First-principles data

Crystal; Space group; System; Functional; Remark; Result; lab value
Fe2PtAu3Ir2; Pmmm; +1.6% biaxial strain in the (010) plane, other dimensions held; MACE-MPA-0 (machine-learned potential); -; "energy relative to the unstrained cell 9.543 meV/atom; mean in-plane stress, positive in tension 5.863 GPa"; -
Magnéli phase V9O17; -; -; HSE06; -; magnetic moment 0.4 μB/atom; -
Ag4Au3; Immm; +1.5% [100] uniaxial strain; r2SCAN; -; "density of states within about 0.2 eV of the Fermi level 0.246 states/eV per atom; energy relative to the unstrained cell 0.799 meV/atom; uniaxial stress, positive in tension 1.046 GPa"; -
zinc-blende aluminium nitride; -; under 6 GPa pressure; MEAM (force field); -; volume 10 Å³/atom; AlN (P63mc) at ambient pressure: volume 10.43 Å³/atom (diffraction)
Cs2RbAgF6; Fm-3m; -; PBEsol; doubtful: a missing or small moment may come from starting with too little spin, or none; density of states within about 0.2 eV of the Fermi level 0.968 states/eV per atom; -
CuRhMnHf; P-42m; -; PBEsol; -; "density of states within about 0.4 eV of the Fermi level 0.660 states/eV per atom; spin polarisation near the Fermi level -38.75 %; largest spin moment on one atom 3.402 μB"; -
Ca4Sb2S; I-42d; -0.5% biaxial strain in the (001) plane; HSE06; -; volume 28 Å³/atom; -
VNbTaN3; P3m1; (0001)-plane biaxial strain: +0.5%; rev-vdW-DF2; -; "density of states within about 0.2 eV of the Fermi level 0.140 states/eV per atom; energy relative to the unstrained cell 1.159 meV/atom; mean in-plane stress, positive in tension 3.603 GPa"; -
Ni5Te8; C2/m; -; PET-OMat-S (machine-learned potential); -; volume 22 Å³/atom; -
Zn2Hg5Se3Te4; R3m; -; PBEsol; -; formation energy -0.2 eV/atom; -
HMnOI; Pmc2_1; (010)-plane biaxial strain: -3%; r2SCAN; -; volume 16 Å³/atom; -
C4H6N2S2Sn; Pmmn; at 4 GPa; HSE06+D3; -; calculated band gap 4.7 eV; -
MnBa2P2O8; C2/m; (001)-plane biaxial strain: -0.8%; HSE06; -; electron effective mass 0.87 m_e; -
EuHg; R-3m; -; HSE06; -; magnetic moment 3.8 μB/atom; -
CuNa2SbS4; Amm2; (001)-plane biaxial strain: -1.5%; r2SCAN; -; "lattice constant a 4.190 Å; lattice constant b 7.661 Å; lattice constant c 12.38 Å; density 3.003 g/cm³; mean distance to the nearest neighbour 2.425 Å; shortest distance from Cu to its first shell of neighbours 2.263 Å"; -
Y4Co4InGa; C2; no spin; rMS-RPBEl; -; density of states within about 0.2 eV of the Fermi level 0.879 states/eV per atom; -
Ni2PtRh2Cu3; Cm; -; PET-OMat-S (machine-learned potential); -; lowest optical phonon at the zone centre (negative if imaginary) 65.98 cm⁻¹; -
In2Al2NAs3; Pmm2; +2% uniaxial strain along [001], other dimensions held; r2SCAN; -; "density of states within about 0.2 eV of the Fermi level 0.022 states/eV per atom; energy relative to the unstrained cell 2.606 meV/atom; uniaxial stress, positive in tension 2.049 GPa"; -
IrTa9; C2/m; -1% [010] uniaxial strain; LDA; -; density of states within about 0.2 eV of the Fermi level 0.938 states/eV per atom; -
In4BaO7; Pmmn; -; PBEsol; doubtful; hole mass (harmonic mean over directions) 4.458 m_e; -
ScTaO4; P21; -; GW (G0W0 from PBE); -; calculated smallest direct gap 4.656 eV; -
Bi2PdBa; Cmcm; -; PET-MAD-S 1.6 (machine-learned potential); -; "shear modulus (Hill average) 16.97 GPa; Young's modulus (Hill average) 45.88 GPa; Poisson's ratio (Hill average) 0.351; longitudinal speed of sound in a polycrystal 2.897 km/s; transverse speed of sound in a polycrystal 1.387 km/s; elastic Debye temperature 147.6 K"; -
AlMgCsP2; C2/m; -; PET-MAD-S 1.6 (machine-learned potential); without LO-TO splitting; highest zone-center phonon 425 cm-1; -
NiCo4Ru2; R3m; -; MACE-MPA-0 (machine-learned potential); -; "shear modulus (Hill average) 122.4 GPa; Young's modulus (Hill average) 310.5 GPa; elastic constant C11 423.2 GPa; elastic constant C12 158.1 GPa; elastic constant C13 113.2 GPa; elastic constant C33 397.9 GPa"; -